* Ge4S2SeTe (space group Pm), +2% isotropic strain within the (001) plane: GW (G0W0 from PBE) computed bandgap 1.12 eV
* CaCuAlSb2 (space group P3m1), -0.75% isotropic strain within the (0001) plane: AM05 computed bandgap 0.00 eV
* SbSBr (antimony sulfobromide) (space group Pnma), -1% isotropic strain within the (010) plane: PBE+D3(BJ) computed bandgap 1.57 eV; vs expt.: unstrained SbSBr (Pnma): band gap = 2.2 eV
* Na3LiGe4 (space group Pnma): HSE06 computed bandgap 1.51 eV
* HfZrSn2Se8 (space group C2), -1% isotropic strain within the (010) plane: r2SCAN computed bandgap 1.14 eV
* Mo2Si5C7 (space group R3m), +3% isotropic strain within the (0001) plane: LAK computed bandgap 0.00 eV
* L21 AuAgZn2, +1.6% isotropic strain within the (001) plane: BLYP computed bandgap 0.00 eV
* SrSc2TiO6 (space group R32): AM05 computed bandgap 2.27 eV
* CaLaAlO4 (space group I4mm): PBEsol computed bandgap 2.97 eV
* alpha-tungsten monoboride: SCAN computed bandgap 0.00 eV; vs expt.: band gap = 0 eV (a metal, no gap)
* Mg2SSe (space group P3m1), under 4 GPa pressure: HSE06@PBE computed bandgap 4.01 eV
* Sc2YGa3N6 (space group Cm): PBE0+D3(BJ) computed bandgap 2.68 eV